compound, symmetry, case, method, result, experiment
Sc2OSeF2, #166, on the lattice of Lu2OSeF2, RS-DDH+SOC, calculated minimum direct energy gap 2.720 eV, -
wurtzite BAs, -, -, LDA, cell volume per atom 13.4 Å^3/atom, BAs (F-43m): volume = 13.63 Å³/atom (diffraction)
ordered SnS1.5Te0.5, #164, -0.5% biaxial strain in the (0001) plane, r²SCAN+D3(BJ), strain perpendicular to the (0001) plane 0.458 %, -
KLiSe, #62, -, PBEsol, "directionally averaged hole effective mass (harmonic mean) 0.741 m_e; VRH shear modulus G 15.75 GPa; polycrystalline Young's modulus (Hill) 38.78 GPa; maximum phonon frequency at Γ (simulation cell) 335.6 1/cm; Poisson's ratio from the Hill-averaged bulk and shear moduli 0.231; speed of sound (longitudinal, polycrystalline) 3.882 km/s", -